Calculated properties

[PBEsol] BaLaMgO6Sb (Pc): density ρ = 6.60 g/cm³
[r²SCAN+rVV10] Ag2GaInSe2Te2 (C2): G = 14 GPa, E-modulus = 39 GPa
[r²SCAN+U] CuLiO2 (C2/c): G = 57 GPa, E-modulus = 140 GPa
[r²SCAN] MgGa26N27 (F-43m): volume per atom = 11.4 Å3/atom
[r²SCAN] O12Sb4Si3 (I-43d): volume per atom = 14.5 Å3/atom
[r²SCAN] Hf3N4(100) slab (Pnma): IP = 5.95 eV
[r²SCAN] O6PbPt2Sr (P2_1/m): volume per atom = 14.2 Å3/atom
[r²SCAN] La2O32Sr29 (C2/m): density ρ = 5.03 g/cm³, energy above the convex hull of competing phases = 20 meV atom⁻¹, cohesive energy = 5.41 eV atom⁻¹
[r²SCAN+U+rVV10] Cu3O4 (P-1): theoretical direct band gap = 1.20 eV
[r²SCAN] Hf6N9Sc8 (R-3m): magnetic moment per atom = 0.00 μ_B/atom
[r²SCAN] LiBeSb (P63mc): bulk elastic modulus = 58 GPa
[r²SCAN] ZnGa2GeN4 (P-42m): density ρ = 6.11 g/cm³, energy above the convex hull of competing phases = 30 meV atom⁻¹
[HSE06] Al2BiO6Y (Pmn2_1): theoretical direct band gap = 4.53 eV, theoretical Eg^SOC = 3.46 eV
[r²SCAN+U] O20SiV7 (P-1): formation enthalpy = -2.26 eV atom⁻¹
[HSE06] AuRb (P6_3/mmc): magnetic moment per atom = 0.00 μ_B/atom
[HSE06] Cu3K2Li3O12P3Rb (P1): theoretical bandgap energy = 4.44 eV
[r²SCAN+rVV10] Se2Sn (I4_1/acd): formation enthalpy = -0.37 eV atom⁻¹; vs expt.: Se2Sn (P-3m1): formation enthalpy = -125 kJ/mol, or -0.432 eV/atom (298 K)
[r²SCAN] BiHf23O48 (F222): magnetic moment per atom = 0.00 μ_B/atom
[r²SCAN] Ta2O5 (Cmc21), no spin: theoretical direct band gap = 3.58 eV; vs expt.: Ta2O5 (Amm2): band gap = 4.0 eV (powder, diffuse reflectance)
[r²SCAN+U] Ba2IrNiO6 (P-6m2) (remark: the crystal is unstable): decomposition energy per O2 released = 3.54 eV per molecule
[LDA] SrCa2Be2ZnSi3 (Cmcm), (011) surface: workfunction = 3.73 eV
[r²SCAN] C3Sn2Ti4(0001) slab (R-3m): surface energy per unit area = 0.66 J m-2
[r²SCAN, against HSE06's band edges] Cd2MgTe3 (Imm2), In_Cd: donor transition level of the dopant below the conduction-band minimum = 0.40 eV, depth of the deepest CTL from the closest band edge = 0.40 eV
[the study of adsorption in HSE06 (starting from r²SCAN+rVV10's structures)] In2MgN4Sn(100) slab (I-4): DFT-HSE06 adsorption energy of atomic oxygen = -0.42 eV
[HSE06] Nb4O11 (P1): theoretical bandgap energy = 3.59 eV
[r²SCAN] ThNiSn (F-43m): bulk elastic modulus = 105 GPa
[r²SCAN] CaGe2Th2(110) slab (P4/mbm): surface energy per unit area = 1.21 J m-2
[r²SCAN] Gd2Mo3O12 (P2_13): bulk elastic modulus = 29 GPa
[HSE06, as a correction to r²SCAN+rVV10] Cs4Li3MgSbTe3(001) slab (P4/nmm): ionisation potential at the HSE06 level = 1.89 eV, HSE06 electron affinity of the most stable surface = 0.47 eV
[r²SCAN] Hf5In5Ru8 (I4/m): volume per atom = 18.1 Å3/atom
[r²SCAN+U+rVV10] Cr3H3SiCO6(0001) slab (P-3): surface energy per unit area = 0.06 J m-2
[r²SCAN] Ni11Si12Ta49 (P422): volume per atom = 15.9 Å3/atom